DFT results

AgAu<sub>7</sub>In<sub>3</sub>Ni<sub>5</sub> (Amm2) was studied in DFT (PBEsol), where its crystallographic density D<sub>x</sub> equals 14.12 g/cm3, its ⟨d<sub>NN</sub>⟩ equals 2.639 angstrom, its lattice parameter a equals 9.049 angstrom, its unit cell dimension b equals 5.615 angstrom, its length of lattice vector c equals 9.831 angstrom and its average In-site bond length (12 nearest neighbors) equals 2.851 angstrom.

AlAs<sub>3</sub>P<sub>4</sub>Sb<sub>6</sub> (R3m) was studied in DFT (PBEsol), where its crystallographic density D<sub>x</sub> equals 4.355 g/cm3, its ⟨d<sub>NN</sub>⟩ equals 2.576 angstrom, its lattice parameter a equals 3.798 angstrom, its length of lattice vector c equals 101.3 angstrom and its average Sb-site bond length (4 nearest neighbors) equals 2.876 angstrom.

potassium hexafluoronickelate(IV) (Fm-3m) was studied in DFT (PBEsol), where its crystallographic density D<sub>x</sub> equals 3.187 g/cm3, its ⟨d<sub>NN</sub>⟩ equals 2.026 angstrom, its lattice parameter a equals 8.056 angstrom and its average K-site bond length (12 nearest neighbors) equals 2.857 angstrom. Experiment gives K2NiF6 (Fm-3m) a = 8.11 Å (cubic).

In2O3 (Pbcn) was studied in DFT (PBEsol), where its crystallographic density D<sub>x</sub> equals 7.447 g/cm3, its ⟨d<sub>NN</sub>⟩ equals 2.146 angstrom, its lattice parameter a equals 7.977 angstrom, its unit cell dimension b equals 5.528 angstrom, its length of lattice vector c equals 5.615 angstrom and its minimum nearest-neighbour distance for In equals 2.140 angstrom. In experiments on it, a = 7.929, b = 5.482, c = 5.59 Å (powder, on the paper's own axes). In experiments on In2O3 (cubic, Ia-3), the density is 7040 kg/m³.

Pt3Au (Cmmm) was studied in DFT (PBEsol), where its crystallographic density D<sub>x</sub> equals 21.02 g/cm3, its ⟨d<sub>NN</sub>⟩ equals 2.789 angstrom, its lattice parameter a equals 5.587 angstrom, its unit cell dimension b equals 7.932 angstrom, its length of lattice vector c equals 2.789 angstrom and its average Au-site bond length (12 nearest neighbors) equals 2.796 angstrom.

Within DFT (PBEsol), IrPt (Pm-3m) is found to have a crystallographic density D<sub>x</sub> of 21.67 g/cm3, a ⟨d<sub>NN</sub>⟩ of 2.681 angstrom, a lattice parameter a of 3.096 angstrom and an average Ir-site bond length (8 nearest neighbors) of 2.681 angstrom.

SrPbZrTiO6 (Pmm2) was studied in DFT (PBEsol), where its crystallographic density D<sub>x</sub> equals 6.603 g/cm3, its ⟨d<sub>NN</sub>⟩ equals 2.055 angstrom, its lattice parameter a equals 5.625 angstrom, its unit cell dimension b equals 5.652 angstrom, its length of lattice vector c equals 4.191 angstrom and its average Pb-site bond length (12 nearest neighbors) equals 2.908 angstrom.

Within DFT (PBEsol), NaCuH2Se2 (C2) is found to have a crystallographic density D<sub>x</sub> of 3.285 g/cm3, a ⟨d<sub>NN</sub>⟩ of 1.861 angstrom, a lattice parameter a of 9.430 angstrom, a unit cell dimension b of 6.626 angstrom, a length of lattice vector c of 4.542 angstrom and a β (conventional cell) of 118.6 °.

Hg<sub>5</sub>MgS<sub>3</sub>Se<sub>3</sub> (P3m1) was studied in DFT (r2SCAN), where its crystallographic density D<sub>x</sub> equals 6.904 g/cm3, its ⟨d<sub>NN</sub>⟩ equals 2.579 angstrom, its lattice parameter a equals 4.256 angstrom, its length of lattice vector c equals 20.86 angstrom and its average Hg-site bond length (4 nearest neighbors) equals 2.623 angstrom.

Within DFT (PBEsol), GaAl2Sb3 (Imm2) is found to have a crystallographic density D<sub>x</sub> of 4.653 g/cm3 and a ⟨d<sub>NN</sub>⟩ of 2.656 angstrom.

Within DFT (PBEsol), B1 sodium iodide ((001) plane strained biaxially by +2.4%) is found to have a crystallographic density D<sub>x</sub> of 3.670 g/cm3, a ⟨d<sub>NN</sub>⟩ of 3.166 angstrom, a shortest bond length from I to its first coordination sphere of 3.166 angstrom, a largest I–ligand distance in the first coordination shell of 3.273 angstrom and a lattice strain perpendicular to the (001) planes of -0.950 %. Experiment gives unstrained NaI (Fm-3m) a density of 3.67 g/cm³ (nominal density).

Li<sub>2</sub>NbO<sub>6</sub>Sb (R-3) was studied in DFT (PBEsol), where its crystallographic density D<sub>x</sub> equals 5.130 g/cm3, its ⟨d<sub>NN</sub>⟩ equals 1.969 angstrom, its lattice parameter a equals 5.148 angstrom, its length of lattice vector c equals 13.73 angstrom and its average Sb-site bond length (6 nearest neighbors) equals 1.987 angstrom.

Within DFT (r2SCAN), Nb2BAs (P63/mmc) is found to have a crystallographic density D<sub>x</sub> of 7.570 g/cm3, a ⟨d<sub>NN</sub>⟩ of 2.386 angstrom, a lattice parameter a of 3.384 angstrom, a length of lattice vector c of 12.01 angstrom and an average B-site bond length (6 nearest neighbors) of 2.296 angstrom.

titanium dioxide-II (Pbcn) was studied in DFT (PBEsol), where its crystallographic density D<sub>x</sub> equals 4.360 g/cm3, its ⟨d<sub>NN</sub>⟩ equals 1.867 angstrom, its lattice parameter a equals 4.538 angstrom, its unit cell dimension b equals 5.495 angstrom, its length of lattice vector c equals 4.879 angstrom and its average Ti-site bond length (6 nearest neighbors) equals 1.966 angstrom. Experimentally, it has a density of 4.39 g/cm³ (srilankite) and a = 4.531, b = 5.501, c = 4.906 Å (powder, on the paper's own axes).

Within DFT (PBE), CsCl-type HgMn (remark: not the ground state) is found to have a crystallographic density D<sub>x</sub> of 11.54 g/cm3, a ⟨d<sub>NN</sub>⟩ of 2.879 angstrom, a lattice parameter a of 3.325 angstrom and an average Hg-site bond length (8 nearest neighbors) of 2.879 angstrom. As measured, HgMn (Pm-3m) has a = 3.316 Å (CsCl type).

Within rev-vdW-DF2, CdMg<sub>2</sub>O<sub>4</sub>Pb (P4mm) is found to have a crystallographic density D<sub>x</sub> of 5.865 g/cm3, a ⟨d<sub>NN</sub>⟩ of 2.103 angstrom, a lattice parameter a of 4.001 angstrom, a length of lattice vector c of 7.643 angstrom and an average Pb-site bond length (4 nearest neighbors) of 2.329 angstrom.

Mg<sub>4</sub>N<sub>4</sub>Re (P-43m) ((001) plane strained biaxially by +1.5%) was studied in DFT (PBEsol), where its crystallographic density D<sub>x</sub> equals 4.938 g/cm3, its ⟨d<sub>NN</sub>⟩ equals 2.077 angstrom, its shortest bond length from Mg to its first coordination sphere equals 2.123 angstrom, its largest Mg–ligand distance in the first coordination shell equals 2.445 angstrom and its lattice strain perpendicular to the (001) planes equals -0.929 %.

Within DFT (r2SCAN), CMo<sub>2</sub>Si (R-3m) is found to have a crystallographic density D<sub>x</sub> of 7.458 g/cm3, a ⟨d<sub>NN</sub>⟩ of 2.259 angstrom, a lattice parameter a of 3.029 angstrom, a length of lattice vector c of 19.51 angstrom and an average Mo-site bond length (3 nearest neighbors) of 2.107 angstrom.

Within DFT (PBEsol), K2HgBiF6 (Fm-3m) is found to have a crystallographic density D<sub>x</sub> of 4.751 g/cm3, a ⟨d<sub>NN</sub>⟩ of 2.481 angstrom, a lattice parameter a of 9.440 angstrom and an average K-site bond length (12 nearest neighbors) of 3.340 angstrom.

rutile NbO2 (P42/mnm) was studied in DFT (PBEsol), where its crystallographic density D<sub>x</sub> equals 5.968 g/cm3, its ⟨d<sub>NN</sub>⟩ equals 2.009 angstrom, its lattice parameter a equals 4.911 angstrom, its length of lattice vector c equals 2.883 angstrom and its average Nb-site bond length (6 nearest neighbors) equals 2.039 angstrom. As measured, it has a density of 5.9 g/cm³ (rutile type) and a = 4.84, c = 2.99 Å (rutile type, powder).

Within DFT (PBEsol), Br<sub>2</sub>Cr<sub>2</sub>O<sub>5</sub>Sr<sub>3</sub> (I4/mmm) is found to have a crystallographic density D<sub>x</sub> of 5.163 g/cm3, a ⟨d<sub>NN</sub>⟩ of 2.286 angstrom, a lattice parameter a of 3.915 angstrom, a length of lattice vector c of 25.45 angstrom and an average Cr-site bond length (5 nearest neighbors) of 1.949 angstrom.

cubic germanium monosulfide (Fm-3m) was studied in DFT (PBEsol), where its crystallographic density D<sub>x</sub> equals 4.572 g/cm3, its ⟨d<sub>NN</sub>⟩ equals 2.669 angstrom, its lattice parameter a equals 5.338 angstrom and its average S-site bond length (6 nearest neighbors) equals 2.669 angstrom. As measured, GeS (amorphous) has a density of 3.31 g/cm³.

Within DFT (PBEsol), Ag<sub>2</sub>NiSn (Pmm2) is found to have a crystallographic density D<sub>x</sub> of 10.10 g/cm3, a ⟨d<sub>NN</sub>⟩ of 2.760 angstrom, a lattice parameter a of 4.542 angstrom, a unit cell dimension b of 5.911 angstrom, a length of lattice vector c of 4.816 angstrom and an average Ni-site bond length (12 nearest neighbors) of 2.834 angstrom.

Within DFT (PBEsol), HgCdSe2 (P3m1) is found to have a crystallographic density D<sub>x</sub> of 6.835 g/cm3, a ⟨d<sub>NN</sub>⟩ of 2.645 angstrom, a lattice parameter a of 4.327 angstrom, a length of lattice vector c of 7.057 angstrom and an average Cd-site bond length (4 nearest neighbors) of 2.642 angstrom.